Computed values

- orthorhombic FeCoMnNi (space group Pmmm): MACE-MPA-0 (machine-learned potential) (remark: without LO-TO splitting) highest zone-center phonon 264 cm-1
- cubic BAs (space group F-43m): DFT (PBEsol) (remark: without LO-TO splitting) highest zone-center phonon 693 cm-1 [experimental value: highest zone-centre phonon = 698 cm⁻¹ (zinc blende, single crystal, 294 K, Raman spectroscopy)]
- CaAl2Si2 (space group P-3m1), +3% biaxial strain in the (0001) plane: SevenNet-0 (machine-learned potential) (remark: without LO-TO splitting) highest zone-center phonon 326 cm-1
- BaLiTeF (space group P4/nmm): PBE+D3(BJ) (remark: without LO-TO splitting) highest zone-center phonon 396 cm-1
- MgTe (space group Fm-3m): DFT (PBE) (remark: without LO-TO splitting) highest zone-center phonon 141 cm-1 [experimental value: MgTe (phase not stated): zone-centre TO phonon = 235 cm⁻¹ (300 K, Raman spectroscopy)]
- CdCl2-type CoCl2 (space group R-3m), -1.5% biaxial strain in the (0001) plane: rev-vdW-DF2 (remark: without LO-TO splitting) highest zone-center phonon 260 cm-1
- BaHCl (space group P4/nmm): RPBE (remark: without LO-TO splitting) highest zone-center phonon 832 cm-1
- monoclinic diarsenic tritelluride (As$_{2}$Te$_{3}$) (space group C2/m): PBE+D3(BJ) (remark: without LO-TO splitting) highest zone-center phonon 190 cm-1 [experimental value: highest zone-centre phonon = 200 cm⁻¹ (alpha, monoclinic, powder, 300 K, Raman spectroscopy)]